{"formula": "VTi3Si2Ge2", "sg": "Pm", "case": "+1.2% biaxial strain in the (010) plane", "xc": "vdW-DF-cx", "volume per atom [Å³ per atom]": 15.2}
{"formula": "magnesium zinc selenide MgZn2Se3", "sg": "P3m1", "xc": "PBE", "K_0 [GPa]": 52}
{"formula": "BiSbTe3", "case": "sheet, -3% biaxial strain in its plane", "xc": "PBE+D3(BJ)", "E_strained − E_unstrained [meV per atom]": 14.42, "mean in-plane 2D stress (positive = tensile) [N/m]": -2.531}
{"formula": "CuPt-ordered GaAlAs2", "case": "uniaxial [0001] strain of +0.75%", "xc": "PBEsol", "softest optical mode frequency at q = 0 (negative if unstable) [cm-1]": 63.67}
{"formula": "TaTiRu2Rh2Co2", "sg": "Pmmm", "case": "-1.2% (001) biaxial strain", "xc": "optB88-vdW", "density of states N(E) averaged over approximately E_F ± 0.2 eV [states/eV per atom]": 1.024}
{"formula": "rubidium strontium iodide RbSrI3", "sg": "Pnma", "xc": "PET-OMAD-S+D3(BJ) (machine-learned potential)", "remark": "doubtful: it relaxed to a cell whose proportions differ from the given one's by over 8%", "volume per atom [Å³ per atom]": 39.1}
{"formula": "barium chromium oxide BaCrO2", "sg": "P4/mmm", "case": "-3% (001) biaxial strain", "xc": "PBEsol", "magnetization M [μB/atom]": 0.00}
{"formula": "lanthanum indium telluride LaInTe3", "sg": "P3m1", "xc": "PBE+D3(BJ)", "C33 [GPa]": 38.41, "C44 [GPa]": 12.13, "VRH Poisson's ratio": 0.345}
{"formula": "NbCu", "sg": "P63/mmc", "xc": "PBE", "remark": "without LO-TO splitting", "highest-frequency Γ mode without LO–TO splitting [cm-1]": 325}
{"formula": "Na2Sb2O3S3", "sg": "R3", "xc": "PBE", "density ρ [g/cm3]": 3.731, "average nearest-neighbor distance [Å]": 2.265, "unit-cell edge length a [Å]": 5.513, "lattice constant c [Å]": 22.00, "average distance from the Sb site to its first coordination shell [Å]": 2.427}
{"formula": "MgB2F8", "sg": "P-3m1", "xc": "r2SCAN+D3(BJ)", "electron effective mass m* [m_0]": 0.65}
{"formula": "PbTiO3", "sg": "R3m", "case": "on the lattice of BaTiO3", "xc": "PBE", "calculated smallest direct gap [eV]": 2.670}
{"formula": "Cs2O6IBr", "sg": "Cm", "case": "-2% (001) biaxial strain", "xc": "PBE0@PBE", "calculated smallest direct gap [eV]": 5.045}
{"formula": "Ti3Pd3GeSi2", "sg": "P-62m", "case": "at a pressure of 12 GPa", "xc": "TPSS", "density of states N(E) averaged over approximately E_F ± 0.2 eV [states/eV per atom]": 0.493}
{"formula": "Li2H2PCl", "sg": "Amm2", "xc": "PBE+D3", "remark": "doubtful: it includes the strain energy of another functional's geometry", "formation energy from the elements [eV/atom]": -0.68}
{"formula": "Co-Pd compound CoPd", "sg": "R-3m", "case": "at the lattice parameters of CoCu", "xc": "optB88-vdW", "density of states N(E) averaged over approximately E_F ± 0.2 eV [states/eV per atom]": 0.904, "⟨v_F⟩ [10⁵ m/s]": 4.183, "spin polarization near the Fermi level [%]": -65.52, "maximum atom-resolved spin moment [μB]": 1.729, "expt.": "unstrained CoPd (phase not stated): ordered moment 1.97 μB (for Co, neutron diffraction)"}
{"formula": "Mg4HfSiO8", "sg": "C2/m", "case": "at a pressure of 8 GPa", "xc": "r2SCAN", "remark": "doubtful", "hole effective mass (harmonic mean over directions) [m_0]": 3.231}
{"formula": "LaMnSi2", "sg": "Cmcm", "case": "-1% biaxial strain in the (100) plane", "xc": "LDA", "magnetization M [μB/atom]": 0.40, "expt.": "LaMnSi2 (Cmcm): net moment 0.45 μB/atom (extrapolated to infinite field, at 4.2 K, by magnetic measurements, on a polycrystal)"}
{"formula": "Cr3TaCN3", "sg": "P3m1", "case": "uniaxial [0001] strain of -1.6%", "xc": "PBEsol", "density of states N(E) averaged over approximately E_F ± 0.2 eV [states/eV per atom]": 0.420, "E_strained − E_unstrained [meV per atom]": 5.219, "axial stress under uniaxial loading (tensile positive) [GPa]": -11.96}
{"formula": "GaB4P5", "sg": "Cm", "xc": "PET-OMat-S (machine-learned potential)", "elastic-constant Debye temperature T_D [K]": 786.7}
{"formula": "lanthanum chromium nickel oxide La2CrNiO6", "sg": "R-3", "xc": "PBE", "remark": "doubtful: it includes the strain energy of another functional's geometry", "formation energy from the elements [eV/atom]": -2.31}
{"formula": "tungsten tantalum silicide WTaSi4", "sg": "Pmma", "xc": "LDA", "volume per atom [Å³ per atom]": 14.0}
{"formula": "w-AlN", "xc": "r2SCAN", "softest optical mode frequency at q = 0 (negative if unstable) [cm-1]": 249.6}
{"formula": "KAg4In6", "sg": "P-6m2", "xc": "LDA", "remark": "without LO-TO splitting", "highest-frequency Γ mode without LO–TO splitting [cm-1]": 168}